First-principles data

PBEsol+DMFT gives Sn substituting for Ga (9-fold site) in Hf3Co2Ga4 (P-6) (25% Sn) a largest persistent d-electron local moment in the paramagnet of 0.070 Bohr magnetons and a largest instantaneous d-shell magnetic moment of 1.435 Bohr magnetons.
DFT (PBEsol) gives a (010)-oriented slab of VMoW2O8 (slab thickness of about 10 Å, surface indexed in the ordered cell) (remark: doubtful) an a-axis lattice constant of 5.536 Å, a unit-cell parameter b of 6.764 Å, an average nearest-neighbor distance of 1.935 Å and a thickness d from the bottommost to the topmost atom of 9.762 Å.
DFT (PBEsol) gives the (10-10) surface of Sc2C (P-3m1) (14.2 Å film) a vacuum work function of 2.79 eV.
WC predicts that Ag4TeSe3S2 (Cm) has a DOS within ~0.4 eV of EF of 0.473 states/eV per atom.
DFT (r2SCAN) predicts that a neutral Sb interstitial in HfZr3Sb2As2 (P3m1) (32-atom cell) has a maximum atomic displacement in the host lattice of 3.220 Å.
DFT (PBEsol) gives the (100) surface of Ba2IrO4 (I4/mmm) (6.0 Å film) a DOS within ~0.2 eV of EF of 0.795 states/eV per atom.
DFT (PBEsol) gives Pd4Zr3Sb2As2 (I-42m) a V/N of 21.1 Å³/atom.
DFT (r2SCAN) gives the (001) surface of Ca2Pd2In3 (C2/m) (13.6 Å film) a vacuum work function of 3.96 eV.
DFT (r2SCAN) predicts that Pd substituting for Ag (next to 10 Ag and 2 Pt) in PtAg8 (I4/mmm) (1 in 24) has a substitution energy E_sub of -0.18 eV.
r2SCAN+D3(BJ) predicts that a sheet of ScSbSe3 (R3m) (1 layer) has a calculated smallest direct gap of 1.612 eV.
DFT (PBEsol) predicts that CeRbS2 (R-3m) has an a-axis lattice constant of 4.162 Å, a lattice constant c of 22.68 Å, a mass density of 4.241 g/cm³, an average nearest-neighbor distance of 2.951 Å and a Ce–neighbour distance averaged over the 6 closest atoms of 2.828 Å. In experiments on it, a = 4.249, c = 22.851 Å (293 K, diffraction).
DFT (LDA) gives CoIr2Ru (I-4m2) a DOS within ~0.4 eV of EF of 1.264 states/eV per atom.
DFT (r2SCAN) predicts that the (010) face of VMg5O6 (C2/m) (4.5 Å thin film) has a largest atomic spin magnetic moment of 1.582 Bohr magnetons.
HSE06+D3(BJ) predicts that the Ta_Nb defect (site 1 of 3) in Nb2SSe3 (P-6m2) (site fraction 1/12) has a DOS within ~0.4 eV of EF of 0.601 states/eV per atom.
HSE12 predicts that a neutral Hf vacancy (next to 1 N and 2 O) in Hf4NO (P-1) (36-atom cell) has a DOS within ~0.4 eV of EF of 0.315 states/eV per atom.
r2SCAN+rVV10 predicts that PbSi5Ge6 (P3m1) has a DOS within ~0.4 eV of EF of 0.153 states/eV per atom.
DFT (LDA) predicts that the (010) surface of Cd2HgO3 (Imm2) (16.2 Å film) has an electron affinity χ of 5.90 eV.
DFT (PBEsol) gives Re4YSi2 (P4_2/mnm) a DOS within ~0.4 eV of EF of 0.485 states/eV per atom.
DFT (PBEsol) predicts that the Pd_Pt defect (site 2 of 2) in Ni5Pt3 (C2/m) (site fraction 1/9) has an a-axis lattice constant of 11.04 Å, a unit-cell parameter b of 2.638 Å, a lattice constant c of 8.673 Å, a mean dopant–neighbour distance over the 12 closest atoms of 2.648 Å and a lattice volume change on a per-atom basis of -0.225 %.
DFT (r2SCAN) gives the (11-20) face of Zn3CdS4 (R3m) (7.7 Å thin film) a surface energy σ of 0.44 J m⁻².
mBEEF predicts that the O_N defect (next to 1 In, 3 Sc and 2 Y) in InSc4YN6 (Pm) (site fraction 1/12) has a calculated largest energy gap near the Fermi level of 1.213 eV and a calculated E_gap (HOMO-LUMO) of 0.000 eV.
DFT (r2SCAN) predicts that Zn substituting for Ga (next to 6 Ga, 1 Ni and 6 Pd) in Pd3NiGa4 (R3) (6.25% Zn) has a DOS within ~0.4 eV of EF of 0.341 states/eV per atom.
DFT (PBEsol) predicts that the V_Mg^× defect (next to 5 Al, 8 Mg and 1 Sr) in Al5Mg7Sr (Cm) (26 atoms/cell) has a DOS within ~0.4 eV of EF of 0.421 states/eV per atom.
r2SCAN+D3(BJ) gives ZrW2MoS6Te2 (Imm2) a mass density of 6.649 g/cm³, an average nearest-neighbor distance of 2.479 Å, an a-axis lattice constant of 3.347 Å, a unit-cell parameter b of 25.76 Å, a lattice constant c of 5.806 Å and a W–neighbour distance averaged over the 3 closest atoms of 2.406 Å.
DFT (r2SCAN) gives Ni3CoGeSi3 (R3) a V/N of 11.3 Å³/atom.
PET-OMat-S (machine-learned potential) gives AlGaSb2 (Pmn2_1) a V/N of 30.1 Å³/atom.
DFT (r2SCAN) predicts that the Sn_As defect in skutterudite Ru4LaAs12 (site fraction 1/24) has an a-axis lattice constant of 8.584 Å, a mean dopant–neighbour distance over the 4 closest atoms of 2.642 Å and a lattice volume change on a per-atom basis of 1.377 %.
BLYP predicts that the (110) face of half-Heusler BiPdYb (7.0 Å thin film) (remark: doubtful: it includes the strain energy of another functional's geometry) has a surface energy σ of 0.45 J m⁻².
DFT (r2SCAN) gives BiMoN3 (C2/c) a CBM effective mass of 0.51 m₀.
HISS gives the (010) surface of LaYIrGa (Amm2) (10.4 Å film) a vacuum work function of 2.91 eV.
DFT (PBEsol) gives the (100) face of Al5AuIrLa (Imm2) (10.3 Å thin film) a vacuum work function of 4.32 eV.
DFT (r2SCAN) gives the Ge_Al defect in Al2Zn9Y3 (C2/m) (site fraction 1/4) a substitution energy E_sub of 0.13 eV.